Experiment gives BiSbO4 (C2/c) b = 4.878 Å (single crystal, single-crystal XRD, on the paper's own axes). When kyawthuite (BiSbO4) in C2/c is calculated with r2SCAN+rVV10, the lattice constant a is 12.012 Å, the lattice constant b is 4.904 Å, the lattice constant c is 5.456 Å and the cell angle β is 105.82 degrees. When TaPt₃ in #11 is calculated with vdW-DF2, the lattice constant a is 5.072 Å, the lattice constant b is 5.758 Å, the lattice constant c is 9.662 Å and the cell angle β is 100.57 degrees. In the lab, LiCa3OsO6 (R-3c) shows an ordered moment of 2.2 μB (for Os, neutron powder diffraction). When LiCa3OsO6 in R-3c is calculated with DFT (PBEsol), the spin moment of Os is 1.15 μB. We ran r2SCAN+rVV10 on NaYbS₂ in #166 and found that its spin moment of Yb is 0.77 μB. When BaAg₂SnS₄ in #23 is calculated with LAK, the formation energy is -0.97 eV per atom. As measured, AlAs (F-43m) has a refractive index of 3.2 (300 K). We ran revPBE+D3 on zinc-blende AlAs in #216 (remark: of the electrons alone, at long wavelengths) and found that its refractive index is 3.01 and its birefringence is 0.000. In experiments on BaH2 (Pnma), the formation enthalpy is -0.591 eV/atom (distorted PbCl2 type). When orthorhombic BaH₂ is calculated with r2SCAN+D4, the formation energy is -0.68 eV per atom. Experiment gives Y3Sc2Al3O12 (Ia-3d) a volume of 11.55 Å³/atom (diffraction). When Y₃Sc₂Al₃O₁₂ garnet is calculated with revPBE, the volume is 12.2 Å³ per atom. When Pb4Ga4GeS12 (P-421c) is measured, the band gap is 2.28 eV (optical absorption edge). When Pb₄Ga₄GeS₁₂ in #114 (structure from r2SCAN relaxation) is calculated with G0W0 from r2SCAN, the calculated band gap is 3.46 eV. Experimentally, NaBr (Fm-3m) has a C44 of 9.7 GPa (rock-salt, single crystal, 293 K). When rock-salt NaBr is calculated with revTPSS, the elastic constant C33 is 41.8 GPa, the elastic constant C44 is 9.7 GPa and the elastic constant C66 is 9.7 GPa. We ran vdW-DF-cx on Ni₂Mo₃O₈ in #186 and found that its formation energy is -1.62 eV per atom. Measurements on TmIn3 (Pm-3m) find a volume of 23.72 Å³/atom (diffraction). When TmIn3 in Pm-3m is calculated with revTPSS, the volume is 23.1 Å³ per atom.